Calculated properties

compound & symmetry & case & method & remark & result & measured \\
\hline
intermetallic YCu2Zn & Pnma, #62 & neutral yttrium on the copper site (Y_Cu) (9-fold site), supercell of 32 atoms & PBEsol & - & electronic DOS in a window of about ±0.4 eV centered on the Fermi energy 0.540 states/eV per atom & - \\
chalcopyrite cadmium silicon diarsenide & - & - & HSE06 & - & theoretical band gap E_g 1.44 eV & band gap 1.6 eV \\
ordered WS1.5Se0.5 & P1, #1 & substitutional tellurium impurity at the sulfur site (Te_S) (site 2 of 3), substitution level 1/18 & GFN1-xTB (tight binding) & doubtful: it relaxed to a cell whose proportions differ from the given one's by over 8% & theoretical largest energy gap near the Fermi level 1.574 eV; theoretical energy gap between occupied and unoccupied states 1.574 eV & - \\
LaKSSe & R3m, #160 & (11-20) face, 8.6 Å thick film & GAM & doubtful: it includes the strain energy of another functional's geometry & surface formation energy 0.54 J/m² & - \\
CaAuCuGe2 (calcium gold copper germanide) & I-4m2, #119 & (100) face, 10.6 Å thick film & r2SCAN+SOC & - & work function φ 4.16 eV & - \\
Sn2TiS2Te2Se2 & C2/m, #12 & - & rev-vdW-DF2 & - & theoretical band gap E_g 0.00 eV & - \\
intermetallic La2YSc & R3m, #160 & (11-20) face, 5.3 Å thick film & BLYP & - & work function φ 1.73 eV & - \\
intermetallic MgHfZn & - & (100) surface slab, around 8 Å in thickness & HSE12s & - & theoretical band gap E_g 0.00 eV & - \\
Ru2B3 & P63/mmc & Se substituting for B (6-fold site), 1 in 24 & PBEsol & - & energy of substitution 4.07 eV & - \\
Pd5SnGe (palladium tin germanide) & P4/mmm, #123 & neutral vacancy on the palladium sublattice (V_Pd) (12-fold site), 28-atom cell, μ_i = μ_i(pure element) & PBEsol & - & defect formation enthalpy ΔH_f 1.29 eV & - \\
Sc3SiC & Pm-3m, #221 & substitutional indium impurity at the silicon site (In_Si), 25% In-doped & PBEsol & - & electronic DOS in a window of about ±0.4 eV centered on the Fermi energy 0.360 states/eV per atom & - \\
fluorite-type platinum dialuminide & - & substitutional palladium impurity at the aluminum site (Pd_Al), substitution level 1/16 & r2SCAN+rVV10 & doubtful & energy of substitution 1.16 eV & - \\